Computed values

With DFT (PBEsol), we obtain for rock-salt RbF (space group Fm-3m) a Poisson's ratio from the Hill-averaged bulk and shear moduli of 0.286, an aggregate compressional wave velocity VP of 3.504 km/s, a transverse sound velocity vt of the polycrystalline aggregate of 1.917 km/s and an elastic-constant Debye temperature TD of 227.0 K. Experimentally, it has a Poisson's ratio of 0.299 (rock salt, 295 K, Hill average of single-crystal constants, ultrasonic pulse), a longitudinal speed of sound of 3.42 km/s (rock salt, polycrystal), a transverse speed of sound of 1.82 km/s (rock salt, polycrystal) and a Debye temperature of 228 K.
Calculations on B1 ZrC (at 12 GPa) with DFT (PBEsol) yield a Poisson's ratio from the Hill-averaged bulk and shear moduli of 0.228, an aggregate compressional wave velocity VP of 8.716 km/s, a transverse sound velocity vt of the polycrystalline aggregate of 5.177 km/s and an elastic-constant Debye temperature TD of 742.0 K. Measurements on ZrC (Fm-3m) at ambient pressure find a longitudinal speed of sound of 8.24 km/s (298 K) and a Debye temperature of 587 K (diffraction). Measurements on ZrC (face-centred cubic, Fm-3m) at ambient pressure find a Poisson's ratio of 0.2.
With DFT (PBEsol), we obtain for CsCl-type RuSi (space group Pm-3m) a Poisson's ratio from the Hill-averaged bulk and shear moduli of 0.306, an aggregate compressional wave velocity VP of 7.147 km/s, a transverse sound velocity vt of the polycrystalline aggregate of 3.776 km/s and an elastic-constant Debye temperature TD of 544.3 K.
Calculations on cubic perovskite KMgF₃ with DFT (PBE) yield a Poisson's ratio from the Hill-averaged bulk and shear moduli of 0.234, an aggregate compressional wave velocity VP of 6.423 km/s, a transverse sound velocity vt of the polycrystalline aggregate of 3.784 km/s and an elastic-constant Debye temperature TD of 527.1 K. As measured, it has a Poisson's ratio of 0.233 (perovskite, single crystal, 293 K, Hill average of single-crystal constants, ultrasonic pulse), a longitudinal speed of sound of 6.683 km/s (cubic perovskite, 298 K, Hill average of single-crystal elastic constants, ultrasonic pulse), a transverse speed of sound of 3.938 km/s (perovskite, single crystal, 298 K, Hill average of single-crystal constants, ultrasonic pulse) and a Debye temperature of 556.5 K (cubic perovskite, 293 K, from elastic constants, from room-temperature elastic constants, Hill average, ultrasonic pulse).
With DFT (PBEsol), we obtain for antifluorite Li₂Se (+0.8% uniaxial strain along [001]) a Poisson's ratio from the Hill-averaged bulk and shear moduli of 0.193, an aggregate compressional wave velocity VP of 4.903 km/s, a transverse sound velocity vt of the polycrystalline aggregate of 3.025 km/s and an elastic-constant Debye temperature TD of 381.9 K.
Calculations on rock-salt LiF (at 20 GPa) with DFT (PBEsol) yield a Poisson's ratio from the Hill-averaged bulk and shear moduli of 0.253, an aggregate compressional wave velocity VP of 9.209 km/s, a transverse sound velocity vt of the polycrystalline aggregate of 5.296 km/s and an elastic-constant Debye temperature TD of 929.6 K. When LiF (Fm-3m) at ambient pressure is measured, the Poisson's ratio is 0.225, the transverse speed of sound is 4.31 km/s and the Debye temperature is 732 K (measured at about half the Debye temperature). When LiF (NaCl structure, Fm-3m) at ambient pressure is measured, the longitudinal speed of sound is 7.149 km/s (polycrystal, derived from elastic constants and density, VRH average).
With DFT (PBEsol), we obtain for ReSi (space group #198) a Poisson's ratio from the Hill-averaged bulk and shear moduli of 0.329, an aggregate compressional wave velocity VP of 5.612 km/s, a transverse sound velocity vt of the polycrystalline aggregate of 2.830 km/s and an elastic-constant Debye temperature TD of 396.7 K. Measurements on it find a Debye temperature of 420 K (FeSi type, calorimetric, extrapolated to 0 K).
Calculations on 3C-SiC with DFT (PBE) yield a Poisson's ratio from the Hill-averaged bulk and shear moduli of 0.160, a Vickers hardness HV from an empirical formula of 28.23 GPa, an aggregate compressional wave velocity VP of 12.07 km/s, a transverse sound velocity vt of the polycrystalline aggregate of 7.678 km/s and an elastic-constant Debye temperature TD of 1148 K. Experiment gives it a Poisson's ratio of 0.21 (β, ceramic), a Vickers hardness of 2500 kgf/mm² (β, pressureless-sintered dense commercial ceramic), a longitudinal speed of sound of 11.2 km/s (cubic) and a Debye temperature of 1200 K (3C). Experiment gives SiC (phase not stated) a transverse speed of sound of 7.54 km/s (ceramic, armour-grade tile, density 3.152 g/cm3, ultrasonic).
With DFT (PBEsol), we obtain for AuSn₃ (space group #221) a Poisson's ratio from the Hill-averaged bulk and shear moduli of 0.446.
With DFT (PBEsol), we obtain for Nowotny–Juza LiZnP (at 6 GPa) a Poisson's ratio from the Hill-averaged bulk and shear moduli of 0.228, an aggregate compressional wave velocity VP of 6.673 km/s, a transverse sound velocity vt of the polycrystalline aggregate of 3.959 km/s and an elastic-constant Debye temperature TD of 539.6 K.
Calculations on ordered Mg₀.₅Zn₀.₅O (space group #115) (-1% biaxial strain in the (100) plane) with DFT (PBEsol) yield a Poisson's ratio from the Hill-averaged bulk and shear moduli of 0.366, an aggregate compressional wave velocity VP of 6.678 km/s, a transverse sound velocity vt of the polycrystalline aggregate of 3.072 km/s and an elastic-constant Debye temperature TD of 454.2 K.
With PET-OMAD-S (machine-learned potential), we obtain for fcc Pt a Poisson's ratio from the Hill-averaged bulk and shear moduli of 0.428, an aggregate compressional wave velocity VP of 3.828 km/s, a transverse sound velocity vt of the polycrystalline aggregate of 1.355 km/s and an elastic-constant Debye temperature TD of 185.9 K. Experiment gives it a Poisson's ratio of 0.39 (298 K, annealed), a longitudinal speed of sound of 3.96 km/s (polycrystal, 293 K), a transverse speed of sound of 1730 m/s (293 K) and a Debye temperature of 240 K (calorimetric, low-temperature limit).
Calculations on rock-salt SrS (space group Fm-3m) (at 4 GPa) with DFT (PBE) yield a Poisson's ratio from the Hill-averaged bulk and shear moduli of 0.261, an aggregate compressional wave velocity VP of 5.463 km/s, a transverse sound velocity vt of the polycrystalline aggregate of 3.108 km/s and an elastic-constant Debye temperature TD of 347.8 K.
Calculations on Li₂ZnGe (space group #216) with r2SCAN meta-GGA yield a Poisson's ratio from the Hill-averaged bulk and shear moduli of 0.167, an aggregate compressional wave velocity VP of 5.128 km/s, a transverse sound velocity vt of the polycrystalline aggregate of 3.241 km/s and an elastic-constant Debye temperature TD of 437.4 K.
Calculations on B1 AlN with DFT (PBEsol) yield a Poisson's ratio from the Hill-averaged bulk and shear moduli of 0.164, an aggregate compressional wave velocity VP of 11.74 km/s, a transverse sound velocity vt of the polycrystalline aggregate of 7.439 km/s and an elastic-constant Debye temperature TD of 1203 K. As measured, AlN (P63mc) has a Poisson's ratio of 0.24 (ceramic, 298 K, hot-pressed), a longitudinal speed of sound of 10570 m/s, or 10.57 km/s, a transverse speed of sound of 6.27 km/s (typical polycrystalline ceramic, density 3.23 g/cm3) and a Debye temperature of 967 K (from elastic constants, from the measured elastic constants of Gerlich).
Calculations on NaCl-type LiH (at 10 GPa) with DFT-LDA yield a Poisson's ratio from the Hill-averaged bulk and shear moduli of 0.139, an aggregate compressional wave velocity VP of 12.42 km/s, a transverse sound velocity vt of the polycrystalline aggregate of 8.048 km/s and an elastic-constant Debye temperature TD of 1428 K. Experiment gives LiH (Fm-3m) at ambient pressure a Poisson's ratio of 0.106 (isotropic average of measured elastic constants), a longitudinal speed of sound of 10.05 km/s (polycrystal, 298 K, 7Li isotope, ultrasound), a transverse speed of sound of 6.83 km/s (polycrystal, 298 K, 7Li isotope, Voigt average of single-crystal constants, ultrasound) and a Debye temperature of 1190 K (calorimetric, 7Li isotope, low-temperature value).